Simulation summary

At the PBEsol level, CGe2 (space group I41/amd) shows a volume per atom of 15.1 Å³ per atom. At the PBEsol level, Au1 Cl1 Rb2 (space group R3m) shows an average electron effective mass of 0.42 m_0. At the optB88-vdW level, B2 Fe1 Mn1 (space group Amm2) shows a near-Fermi-level density of states (DOS, window half-width ≈ 0.2 eV) of 0.568 states/eV per atom, an average band velocity magnitude at E<sub>F</sub> of 3.139 10⁵ m/s, a spin polarisation near the Fermi level of -21.27 % and a highest spin magnetic moment among all atomic sites of 1.875 Bohr magnetons. At the PBEsol level, Ga2 In1 Si3 Sr6 (space group C2) shows a volume per atom of 29.3 Å³ per atom. According to rVV10, Se3 Si2 (space group R-3m) (on the lattice of Ge2Se3) (remark: without LO-TO splitting) has a highest phonon wavenumber at q = 0 (without LO–TO splitting) of 340 1/cm. At the GFN1-xTB (tight binding) level, cobalt monosilicide (space group Pnma) (-1.2% biaxial strain in the (001) plane) (remark: doubtful: it relaxed to a cell whose proportions differ from the given one's by over 8%; without LO-TO splitting) shows a highest phonon wavenumber at q = 0 (without LO–TO splitting) of 423 1/cm. Experiment gives unstrained CoSi (P213) a highest zone-centre phonon of 420 cm⁻¹ (single crystal, infrared reflectivity). According to r2SCAN, InAl2BAs4 (space group R3m) has a theoretical VBM–CBM gap of 0.00 eV. According to r2SCAN+rVV10, NbMo2Se2Te4 (space group P3m1) (-1.5% biaxial strain in the (0001) plane) has a near-Fermi-level density of states (DOS, window half-width ≈ 0.2 eV) of 0.510 states/eV per atom, a strain energy per atom of 5.497 meV per atom and a ⟨σ<sub>∥</sub>⟩ (tension positive) of -2.516 GPa. According to HSE06, Al4 As2 P1 Sb1 (space group Pmm2) has a theoretical direct band gap of 1.396 eV and a m<sub>h</sub>* (harmonic average over directions) of 0.343 m_0. At the PET-OMat-S (machine-learned potential) level, BaCaNb2B8 (space group Immm) shows a volume per atom of 11.4 Å³ per atom. According to LDA, ZnCdTe2 (space group P-4m2) has a theoretical VBM–CBM gap of 0.91 eV. According to GW (G0W0 from HSE06), Ag1 As1 In2 S2 (space group I-4m2) (at 4 GPa) has a theoretical VBM–CBM gap of 1.05 eV. According to MS2, O1 Zr2 (space group P-3m1) has a volume per atom of 16.0 Å³ per atom. According to N12, calcium fluorotitanate (space group Fm-3m) has a mean electronic dielectric constant ε<sub>∞</sub> of 2.081, a long-wavelength index of refraction (isotropic average) of 1.443 and an extraordinary minus ordinary refractive index of 0.000. According to SCAN+rVV10, calcite-type strontium carbonate (space group R-3c) has a volume per atom of 14.2 Å³ per atom. Experimentally, SrCO3 (Pnma) has a volume of 12.95 Å³/atom (diffraction). At the PBEsol+D3 level, F2 I1 La1 (space group R-3m) shows a volume per atom of 21.3 Å³ per atom. According to LDA, Ni1 V1 (space group Pm-3m) (remark: doubtful: the cell is unstable against strain in DFT) has an elastic tensor component C<sub>11</sub> of 128.3 GPa, an elastic tensor component C<sub>12</sub> of 290.3 GPa and an elastic tensor component C<sub>44</sub> of 56.64 GPa. According to r2SCAN, Li1 Lu1 Pd1 Sn1 (space group F-43m) has an average electron effective mass of 0.48 m_0. According to HSE06, Mg5 S3 Se2 (space group I-4m2) has a theoretical VBM–CBM gap of 3.89 eV. According to r2SCAN+D3(BJ)-ATM, RbGeSbBr6 (space group P312) (+2% uniaxial strain along [0001]) has a mean electronic dielectric constant ε<sub>∞</sub> of 3.759, a long-wavelength index of refraction (isotropic average) of 1.939 and an extraordinary minus ordinary refractive index of -0.308. At the r2SCAN level, Pd1 Sr2 (space group I4/mmm) (remark: doubtful) shows a near-Fermi-level density of states (DOS, window half-width ≈ 0.2 eV) of 0.571 states/eV per atom and an average band velocity magnitude at E<sub>F</sub> of 4.206 10⁵ m/s. According to PET-OMat-S (machine-learned potential), Ac1 Ag2 B1 S4 (space group I222) (-2.4% uniaxial strain along [100]) has a lowest zone-center optical phonon frequency (negative if imaginary) of 32.58 1/cm. At the HSE12s level, FeMn3B2 (space group Fmm2) shows a near-Fermi-level density of states (DOS, window half-width ≈ 0.2 eV) of 0.258 states/eV per atom. According to PBEsol, L21 ZrCu<sub>2</sub>In has a near-Fermi-level density of states (DOS, window half-width ≈ 0.2 eV) of 0.332 states/eV per atom and an average band velocity magnitude at E<sub>F</sub> of 6.892 10⁵ m/s. At the r2SCAN level, Ca2MgPAs (space group Cmc21) shows a unit cell dimension a of 4.219 Å, a unit-cell parameter b of 15.94 Å, a lattice constant c of 7.286 Å, a density ρ of 2.851 g/cm^3 and an average nearest-neighbor distance ⟨d<sub>NN</sub>⟩ of 2.708 Å. According to PBEsol, Ca4 H1 I1 N2 (space group R-3m) (remark: without LO-TO splitting) has a highest phonon wavenumber at q = 0 (without LO–TO splitting) of 775 1/cm. According to rev-vdW-DF2, Au1 P1 S2 (space group Pm) (+1% biaxial strain in the (100) plane) has a volume per atom of 22.4 Å³ per atom. According to LDA, Al1 B1 Ga1 Sb3 (space group Imm2) has a ΔE<sub>f</sub> of 0.15 eV/atom. At the r2SCAN-L level, Pt3 Ti5 (space group P-4m2) shows a ΔE<sub>f</sub> of -0.78 eV/atom. According to PET-OMat-S (machine-learned potential), Ag2 P1 Sr1 (space group I-4m2) has an elastic tensor component C<sub>44</sub> of 10.27 GPa, a ν<sub>H</sub> of 0.344, an aggregate compressional wave velocity V<sub>P</sub> of 3.691 km/s, a S-wave velocity of the polycrystalline material of 1.798 km/s and a θ<sub>D</sub> from the mean sound velocity of 207.4 K. At the r2SCAN level, In1 O8 Sc3 Zn2 (space group R-3m) shows a lowest zone-center optical phonon frequency (negative if imaginary) of 96.73 1/cm, a mean electronic dielectric constant ε<sub>∞</sub> of 4.123, a long-wavelength index of refraction (isotropic average) of 2.030 and an extraordinary minus ordinary refractive index of -0.014. According to PBEsol, L21-TiNi<sub>2</sub>Al (remark: without LO-TO splitting) has a highest phonon wavenumber at q = 0 (without LO–TO splitting) of 328 1/cm.